DFT results

crystal & space group & lab value & functional & remark & result \\
\hline
VReBr$_{2}$Cl$_{4}$ & Cm, no. 8 & - & r2SCAN+U & - & volumetric mass density 4.07 g/cm3 \\
Sr4SnRu3O12 & P21/c & - & r2SCAN & - & enthalpy of formation -2.14 eV per atom \\
AuCu3-type LaTl$_{3}$ & - & band gap = 0 eV (AuCu3 type, a metal, no gap) & r2SCAN & - & calculated E$_{g}$ 0.00 eV \\
Tl$_{2}$PtF$_{6}$ & P-3m1, no. 164 & - & r2SCAN & - & calculated E$_{g}$ 2.79 eV \\
CsHoS$_{2}$ & I4/mcm, no. 140 & - & HSE06 & 4f levels left out & calculated direct gap E$_{g}$^dir 3.53 eV \\
HgBF$_{4}$ & C2, no. 5 & - & r2SCAN & - & cell volume per atom 15.2 Å³/atom \\
SnI$_{2}$F$_{2}$ & Cmce, no. 64 & - & r2SCAN+rVV10 & - & net magnetic moment μ 0.00 μ_B/atom \\
Zr3Os3Ge2B & P-62m & - & r2SCAN & - & net magnetic moment μ 0.00 μ_B/atom \\
LaIr$_{3}$B$_{2}$ & P6/mmm, no. 191 & - & r2SCAN & - & volumetric mass density 14.69 g/cm3; energy above the convex hull of competing phases 41 meV/atom; cohesive energy E$_{c}$ 6.99 eV per atom; N(E$_{F}$) 0.32 per eV per atom \\
Mn$_{2}$O(PO$_{4}$) & C2/c, no. 15 & - & r2SCAN+rVV10 & - & calculated direct gap E$_{g}$^dir 0.52 eV \\
V2BO4 & Fd-3m & - & r2SCAN+U & - & highest magnetic moment on any atom 1.69 μ_B; J$_{s}$ 0.00 T; magnitude of the spin polarisation P at the Fermi energy 0.0 %; energy by which FM order is favored over the best competing order -335 meV per magnetic atom \\
BaMgGe & P4/nmm, no. 129 & volume = 28.42 Å³/atom (diffraction) & PBE & - & cell volume per atom 29.2 Å³/atom \\
NaMn2SbTe & P4/nmm & - & r2SCAN+rVV10 & - & highest magnetic moment on any atom 4.16 μ_B; J$_{s}$ 0.00 T; energy by which FM order is favored over the best competing order -351 meV per magnetic atom \\
TlReO$_{4}$ & P-1, no. 2 & TlReO4 (P21/c): volume = 18.22 Å³/atom (diffraction) & r2SCAN+rVV10 & - & cell volume per atom 17.0 Å³/atom \\
Ba$_{3}$Ni$_{2}$O$_{4}$(PO$_{4}$)$_{2}$ & C2/m, no. 12 & - & r2SCAN+U & the magnetic order is undecided & highest magnetic moment on any atom 0.89 μ_B \\
MnCo3P2 & Pmn21 & - & r2SCAN & - & cell volume per atom 11.1 Å³/atom \\